With PBE+D4, we obtain for In₃Ga₃PAs₅ (R3) a calculated energy separation between the highest filled and lowest empty states of 0.000 eV. Calculations on W2MoS5Te (Cm) with PET-OMAD-S+D3(BJ) (machine-learned potential) yield an average volume per atom of 17.6 Å3/atom. Calculations on the (010) facet of tantalum pentoxide (Ta₂O₅) (Cmmm) (t_film = 6.5 Å) with PBE0@PBE yield an IP of 7.22 eV. Calculations on a sheet of Bi6Sb2Se11S with HSE06@PBE yield a calculated VBM–CBM gap of 1.23 eV. With DFT (PBEsol), we obtain for the (010) facet of Ga₂Al₂P₃As (Cm) (t_film = 9.8 Å) an IP of 5.36 eV. Calculations on disilicon dinitride oxide (Si₂N₂O) (Imm2) with PBE+D3(BJ) yield an average volume per atom of 12.0 Å3/atom. In experiments on Si2N2O (Cmc21), the volume is 11.81 Å³/atom (diffraction). Calculations on a free-standing 2D crystal of Pt₂STe (R3m) (layer count 3) with PBE+D3(BJ) yield a density of states within about 0.2 eV of the Fermi energy of 0.521 states/eV per atom. With DFT (PBE), we obtain for the (010) facet of HfZrNiP (P2₁/m) (t_film = 7.2 Å) a workfunction of 3.64 eV. With MACE-MPA-0 (machine-learned potential), we obtain for MgZn₅O₆ (P31m) a G_H of 40.60 GPa, a VRH Young's modulus of 110.2 GPa, a c11 of 189.1 GPa, a c12 of 109.3 GPa, a c13 of 92.89 GPa and a c33 of 194.9 GPa. With PET-OMat-S (machine-learned potential), we obtain for Ag substituting for Zn (next to 12 Zn) in MoZn₇ (Fm3̄m) (1 out of 28) a substitutional energy of -0.04 eV. With PW91, we obtain for the (110) surface of TiMoSi4 (F222) (6.1 Å film) (remark: doubtful: it includes the strain energy of another functional's geometry) a surface energy per unit area of 2.34 J/m2. With r2SCAN meta-GGA, we obtain for the (010) facet of SrSnS₂ (P2₁/c) (t_film = 5.8 Å) a surface energy per unit area of 0.28 J/m2. With DFT (PBEsol), we obtain for a (101̄0) thin film of niobium nitride (NbN) (roughly 10 Å in thickness, outermost Nb sites occupied by Mo) a workfunction of 3.80 eV. Calculations on magnesium chloride (MgCl₂) (Pmma) with TPSS (remark: doubtful) yield a reciprocal of the direction-averaged inverse hole effective mass of 1.335 m₀. With SevenNet-l3i5 (machine-learned potential), we obtain for PtNiAl₂ (Pmn2₁) a bulk modulus of 148 GPa. With CHGNet 0.3.0 (machine-learned potential), we obtain for the (010) surface of Ag3O4 (P21/c) (4.6 Å film) a surface energy per unit area of 0.60 J/m2. With r2SCANh, we obtain for InGaSc₂Al₄O₁₂ (P1̄) a calculated VBM–CBM gap of 3.60 eV. Calculations on the (010) surface of PdNiSi2 (Pmc21) (17.5 Å film) with DFT (PBEsol) yield a surface energy per unit area of 2.05 J/m2. With DFT (PBEsol), we obtain for a neutral Ga-site vacancy (site 1 of 5) in Ga₅P₃As₂ (Cm) (supercell of 30 atoms) (remark: doubtful: the moment doesn't fit the electron count, so bands are partly filled on this k-mesh) a calculated largest gap near E_F of 0.372 eV and a calculated energy separation between the highest filled and lowest empty states of 0.000 eV. In experiments on undoped GaAs0.4P0.6 (alloy, F-43m), the band gap is 2.1 eV (300 K). Calculations on a neutral C antisite on the Si site (next to 4 Si) in CSi₃ (P4̄m2) (supercell of 32 atoms) with DFT (PBEsol) yield a density of states within about 0.4 eV of the Fermi energy of 0.125 states/eV per atom. With PBE+D3(BJ), we obtain for a free-standing 2D crystal of In₃Se₂S (Cm) (1L) an electron effective mass m* of 0.20 m₀. With DFT (PBE), we obtain for the (110) facet of TiMnZnPb (Pmm2) (t_film = 9.4 Å) (remark: doubtful) a workfunction of 4.03 eV. Calculations on the (100) surface of Al2BP3 (I-4m2) (7.2 Å film) with PBE+D3 yield an IP of 5.28 eV. Calculations on the (110) facet of SrCa (P4/mmm) (t_film = 17.3 Å) with AM05 yield a workfunction of 2.53 eV.